Computed values

Compound; Symmetry; Case; Functional; Remark; Mean atomic volume [Å³/atom]; observed
trigonal ZrTaGaC; No. 156; -; hybrid DFT (HSE06); -; 15.3; -
hexagonal Pu₂Co; No. 189; under biaxial strain of +3.6% in the (0001) plane; CHGNet 0.3.0 (machine-learned potential); -; 20.7; -
rhombohedral V₂Fe₂Co₃; No. 160; -; DFT (PBEsol); -; 11.3; -
Ba2Au3Sn4As; P-4m2; -; DFT (PBEsol); -; 25.9; -
AuAsSe; P21/m; at 6 GPa; PET-OMat-S (machine-learned potential); -; 19.7; -
cubic AgTi₇; No. 225; -; rMS-RPBEl; -; 17.4; -
monoclinic ordered Cu₃VS₂Te₀.₅Se₁.₅; No. 8; under biaxial strain of +0.5% in the (001) plane; DFT (PBEsol); -; 20.5; -
trigonal Hg₅ZnS₃Se₃; No. 156; -; Stillinger-Weber (force field); -; 25.7; -
beta-molybdenum digermanide; No. 139; ε_[100] = +1.5%, uniaxial; PET-OMat-S (machine-learned potential); -; 15.5; unstrained MoGe2 (Pnma): volume 15.65 Å³/atom (diffraction)
monoclinic Ag₂CuIn₉; No. 12; -; PET-OMat-S (machine-learned potential); doubtful: it relaxed to a cell whose proportions differ from the given one's by over 8%; 24.3; -
NiCuAl; Imma; at 1.5 GPa; DFT (PBEsol); -; 12.1; -
orthorhombic BaPbNCl; No. 25; -; DFT (PBEsol); -; 26.3; -
orthorhombic MnNiSeS; No. 25; ε_[010] = -1%, uniaxial; rev-vdW-DF2; -; 17.1; -
tetragonal Hf₄FeCu₃; No. 123; -; DFT (PBEsol); -; 16.0; -
Fe4Sb4Se3S; P1; -; DFT (PBEsol); -; 17.1; -
orthorhombic CoNiCu₃; No. 44; under 20 GPa pressure; EAM (force field); -; 10.4; -
monoclinic ordered TaRhAs₀.₇₅P₀.₂₅; No. 6; -; DFT (PBEsol); -; 14.8; -
InAlAsSb; P4/mmm; -; hybrid DFT (HSE06); -; 23.2; -
SrCuIn3; I4mm; -; hybrid DFT (HSE06); -; 25.3; -
monoclinic AlNbO4; C2/m; +0.75% uniaxial strain along [010]; hybrid DFT (HSE06); -; 11.7; -
SrCd6ZnAg3; Amm2; at 6 GPa; r2SCAN+D3(BJ)-ATM; -; 20.1; -
tetragonal hafnium silicate (HfSiO₄); No. 141; -; hybrid DFT (HSE06); -; 10.7; volume 10.73 Å³/atom (diffraction)
tetragonal CHN; No. 107; under 2 GPa pressure; PET-OMat-S+D3(BJ) (machine-learned potential); -; 11.4; -
orthorhombic Fe₃Co₃Pt₂; No. 69; under biaxial strain of -2.25% in the (010) plane; DFT (r2SCAN); doubtful: it relaxed to a cell whose proportions differ from the given one's by over 8%; 12.5; -
cubic WRh₇; No. 225; -; r2SCAN+rVV10; -; 13.8; -
NaAc2FeSe6; Fm-3m; -; r2SCAN+rVV10; -; 24.7; -
hexagonal ordered Hf₀.₅Zr₀.₅CuGa; No. 187; ε_[0001] = +1%, uniaxial; DFT (PBEsol); -; 15.9; -
orthorhombic Pd₂B; No. 58; -; PET-OMat-S (machine-learned potential); -; 12.9; volume 12.47 Å³/atom (diffraction)
cadmium tin phosphide chalcopyrite; -; under biaxial strain of -1.5% in the (001) plane; DFT (PBEsol); -; 24.6; -
NaNiO2; P2/c; -; DFT (PBEsol); -; 9.8; NaNiO2 (C2/m): volume 9.98 Å³/atom (diffraction)
cubic Ca₂RuBiO₆; No. 225; -; DFT (r2SCAN); -; 14.4; -
triclinic C₅H₆N₂O₅; No. 2; under biaxial strain of +2.4% in the (001) plane; rVV10; -; 9.3; unstrained C5H6N2O5 (P-1): volume 9.51 Å³/atom (298 K, diffraction)